First-principles data

At the r2SCAN level, Ta4VN5 (P-6m2) (+0.8% biaxial strain in the (0001) plane) shows a strain along the (0001) plane normal of -0.263 %.
At the r2SCAN level, Co3NiSi8 (R-3m) (-3% biaxial strain in the (0001) plane, other dimensions held) shows a density of states within about 0.4 eV of the Fermi energy of 0.231 states/eV per atom.
According to MACE-MPA-0 (machine-learned potential), Ca2LaCP (P4mm) (at 2 GPa) has a volume per atom of 23.8 Å3/atom.
At the PBE level, ordered Si1.5Ge1.5N4 (Pm) (-1.5% biaxial strain in the (001) plane) shows a harmonic mean of the directional hole effective masses of 1.390 mₑ.
At the r2SCAN level, YPtSb (F-43m) shows a ν_H of 0.290, a polycrystalline longitudinal elastic wave velocity v_l of 4.347 km s⁻¹, a polycrystalline transverse sound velocity of 2.365 km s⁻¹ and a Debye temperature derived from elastic moduli of 273.1 K. Experimentally, it has a longitudinal speed of sound of 4.409 km/s (polycrystal, 92.4% dense, ultrasonic pulse echo), a transverse speed of sound of 2.512 km/s (polycrystal, 92.4% dense, ultrasonic pulse echo) and a Debye temperature of 283 K (polycrystal, 92.4% dense, from elastic constants, from ultrasonic pulse-echo speeds of sound).
According to r2SCAN, a two-dimensional (2D) nanosheet of ordered W0.5Mo0.5Se1.5Te0.5 (+0.75% uniaxial strain in its plane, at right angles to a shortest lattice vector) (remark: doubtful) has a valence band maximum below the vacuum level of 5.50 eV.
At the PBEsol+D3(BJ) level, SiC (P63/mmc) shows a calculated electronic band gap of 0.00 eV. Experiment gives SiC (4H, P63mc) a band gap of 3.27 eV.
At the PET-OMat-S (machine-learned potential) level, ThCr2Si2-type LaCo2P2 (I4/mmm) shows a volume per atom of 15.9 Å3/atom.
According to GFN1-xTB (tight binding), WS2 (P63/mmc) (+3% uniaxial strain along [1-100]) (remark: without LO-TO splitting) has a highest Γ-point phonon frequency of 442 1/cm. When WS2 (P63/mmc) is measured, the highest zone-centre phonon is 438 cm⁻¹ (at 300 K, by infrared reflectance, on a pressed pellet).
At the PBEsol level, GaY2N3 (P3m1) shows a lowest Γ-point phonon frequency excluding acoustic modes (imaginary reported as negative) of 48.07 1/cm and an average high-frequency dielectric constant of 7.438.
According to r2SCAN+D3(BJ), NbW3Se8 (Pmm2) has a ΔE_f of -0.70 eV per atom.
According to AM05, CoPt3Si4 (Pm) (+1.5% biaxial strain in the (001) plane, other dimensions held) has a density of states within about 0.2 eV of the Fermi energy of 0.288 states/eV per atom.